Calculated properties

Compound	Symmetry	System	Functional	Result	measured
chalcopyrite CdSnAs2	I-42d	(110) surface, 4.3 Å film	HSE06+D3(BJ)	calculated direct gap Eg,dir 1.772 eV	bulk CdSnAs2 (chalcopyrite, I-42d): band gap 0.26 eV (0 K)
Si2CGe	Cm	B substituting for C (site 1 of 3), 11.1% B	LDA	D(E) averaged from about 0.4 eV below to about 0.4 eV above EF 0.110 states/eV per atom	-
ordered ZnSe0.5S0.5	Cm	-	HSE06@PBE	calculated electronic band gap 2.78 eV	-
orthorhombic ZnGeN2	Pna21	(010) surface, 6.5 Å film	HSE06@PBE	electron affinity (EA) 4.14 eV	-
HfGeO4	I4_1/a	(001) surface plane, 7.9 Å slab	HSE06@PBE	electron affinity (EA) 3.67 eV	-
Al2GaPAs2	Imm2	-	PET-MAD-S 1.6+D3(BJ) (machine-learned potential)	enthalpy of formation -0.57 eV atom⁻¹	-
MgSiO3	C2/m	-	rigid-ion Morse (force field)	Voigt–Reuss–Hill shear modulus 81.17 GPa; modulus of elasticity (Hill average) 205.1 GPa; ν_VRH 0.264; aggregate compressional wave velocity VP 8.776 km s⁻¹; isotropic aggregate VS 4.972 km s⁻¹; Debye temperature from elastic wave velocities 760.1 K	MgSiO3 (bridgmanite, Pnma): transverse speed of sound 6.69 km/s; MgSiO3 (enstatite, Pbca): Poisson's ratio 0.22, Debye temperature 719 K; MgSiO3 (orthorhombic perovskite (Pbnm), Pnma): shear modulus 175 GPa (300 K, Brillouin light scattering); MgSiO3 (perovskite, Pnma): longitudinal speed of sound 10.93 km/s (isotropic aggregate value); MgSiO3 (phase not stated): Young's modulus 90 GPa (ceramic)
SbAsO4	-	oxygen-site chlorine (Cl_{O}) (site 3 of 3) in a sheet, 1/16 substitution	HSE06@PBE	calculated largest Eg near the Fermi energy 1.717 eV; calculated energy separation between the highest filled and lowest empty states 1.610 eV; cell spin magnetic moment 1 μ_B; max. atomic spin moment ms 0.213 μ_B	-